First-principles data

MACE-MPA-0 (machine-learned potential) run on Ti3VO6 [R3], +1.5% uniaxial strain along [11-20] finished: V/N = 10.7 A^3/atom
PET-OMAD-S (machine-learned potential) run on KLaTi2O6 [Amm2, no. 38] finished: V/N = 12.0 A^3/atom
PET-OMat-S (machine-learned potential) run on RuWO5 [I4mm, no. 107], external pressure of 3 GPa finished: V/N = 17.0 A^3/atom
DFT-r2SCAN run on Na2HPO4 (dibasic sodium phosphate) [P21, no. 4], uniaxially strained by +0.5% along [010] finished: V/N = 11.2 A^3/atom
DFT-PBE run on TiRuAgAl [F-43m, no. 216] finished: V/N = 15.3 A^3/atom
DFT-PBEsol run on PtNiGe2 [Pmc21, no. 26], uniaxially strained by -2.4% along [010] finished: V/N = 14.5 A^3/atom
PBE+D3(BJ) run on TaWS4 [P-6m2, no. 187], biaxially strained by +0.5% in the (0001) plane finished: V/N = 18.3 A^3/atom
DFT-PBE run on Si2GeC [P63mc, no. 186], biaxially strained by +3% in the (0001) plane finished: V/N = 16.4 A^3/atom
DFT-PBE run on delta-WN [P-6m2] finished: V/N = 10.3 A^3/atom; vs experimental value: volume 10.23 Å³/atom (diffraction)
PET-OMat-S (machine-learned potential) run on CaNi2O4 [I41/a, no. 88] finished: V/N = 11.7 A^3/atom
PET-OMAD-S (machine-learned potential) run on Hf3Zr3N4 [C2/m, no. 12], uniaxially strained by +1.5% along [001] finished: V/N = 14.0 A^3/atom
DFT-PBE run on LaIr3GeSi [P63/mmc, no. 194] finished: V/N = 17.6 A^3/atom